Calculated properties

Crystal; Space group; System; Method; Remark; Result; lab value
RuPdAl₂; P4/mmm, #123; -; GGA-PBEsol; -; volume 13.4 A^3/atom; -
zinc-blende MgSe; -; -; HSE; without LO-TO splitting; highest optical phonon frequency at Γ 272 1/cm; -
HfTi₂; P-6m2, #187; -; vdW-DF3-opt1; -; volume 18.1 A^3/atom; -
InGa2Al3Sb6; P3m1; -; r²SCAN; without LO-TO splitting; highest optical phonon frequency at Γ 327 1/cm; -
LiAgGa₂S₄; I-42m, #121; -; GGA-PBEsol; -; electron effective mass m* 0.23 m₀; -
ordered Sn₀.₂Si₀.₈C; I-4, #82; -; HSE; -; theoretical energy gap 2.47 eV; -
CdTe; Cmc2₁, #36; -; LDA; -; volume 32.6 A^3/atom; CdTe (F-43m): volume 34.01 Å³/atom (diffraction)
HfAuCu; P4/nmm, #129; in the unit cell of HfPdCu; GGA-PBEsol; -; "electronic density of states near the Fermi level (within about 0.2 eV) 0.448 states/eV per atom; directionally averaged bare plasma frequency 2.941 eV; intraband plasma frequency ω_p (E ∥ ab) 3.335 eV; c-axis Drude plasma frequency 1.924 eV; (ρλ)_avg over directions 22.84 10⁻¹⁶ Ω m²; resistivity–mean free path product in the basal plane 17.94 10⁻¹⁶ Ω m²"; -
LiPd₂Cu₉; P-3m1, #164; -; LDA; doubtful: it includes the strain energy of another functional's geometry; E_form -0.07 eV atom⁻¹; -
Ni₈N; Fm-3m, #225; -; MACE-MPA-0 (machine-learned potential); -; bulk modulus K 222 GPa; -
ordered Hf₀.₅Zr₀.₅V₅; C2/m, #12; (001) biaxial strain, ε_∥ = +1.6%, ε_⊥ = 0; MACE-MPA-0 (machine-learned potential); -; "E(ε) − E(0) 6.287 meV atom⁻¹; ⟨σ_∥⟩ (tension positive) 4.089 GPa"; -
NbMoSe3Te; P3m1; -; rVV10; -; lowest zone-centre optic mode frequency (negative when imaginary) 21.35 1/cm; -
ZrSi₄C₅; I-4, #82; -; r²SCAN; -; theoretical energy gap 2.15 eV; -
AuIn; P6₃/mmc, #194; -; LDA; -; E_form -0.25 eV atom⁻¹; AuIn (phase not stated): formation enthalpy -10.8 kcal/mol (298.15 K)
Hf₂PtSe₃Te₃; Cm, #8; ε_[010] = -2%, uniaxial; rVV10; -; volume 27.3 A^3/atom; -
YAgNiGe₂; I-4m2, #119; -; GGA-PBEsol; -; "lowest zone-centre optic mode frequency (negative when imaginary) 75.61 1/cm; ρ_ab (phonon-limited, 300 K) 20.35 uOhm cm; ρ_c (phonon-limited, 300 K) 10.59 uOhm cm; dimensionless electron–phonon coupling λ_el-ph 0.317; electron MFP at 300 K 8.819 nm"; -
La₂InSi; Fm-3m, #225; -; rMS-RPBEl; -; "electronic density of states near the Fermi level (within about 0.2 eV) 0.842 states/eV per atom; Fermi velocity averaged over the Fermi surface 3.985 10⁵ m/s"; -
KCN; Cc, #9; -; PET-OMat-S (machine-learned potential); -; volume 23.9 A^3/atom; -
YAlPAs; Cc, #9; -; PET-OMat-S (machine-learned potential); -; "G_VRH 36.85 GPa; Young's modulus (Voigt–Reuss–Hill average) 92.08 GPa; Poisson's ratio ν_H in the Hill approximation 0.249; isotropic aggregate V_P 5.191 km/s; aggregate shear-wave velocity V_S 2.999 km/s; θ_D from elastic constants 351.2 K"; -
Ni₃Sb; I4/mmm, #139; -; HSE; -; lowest zone-centre optic mode frequency (negative when imaginary) 165.5 1/cm; -
Sr₂BaBN₃; P4/mmm, #123; -; rSCAN; -; volume 19.1 A^3/atom; -
ZnPtAs; F-43m, #216; -; r²SCAN; -; volume 17.6 A^3/atom; -
In2Ga2AsP3; R3m; at 1 GPa; SOGGA; -; volume 22.9 A^3/atom; -
Fr2MoAgCl6; Fm-3m; -; HSE; -; E_form -1.45 eV atom⁻¹; -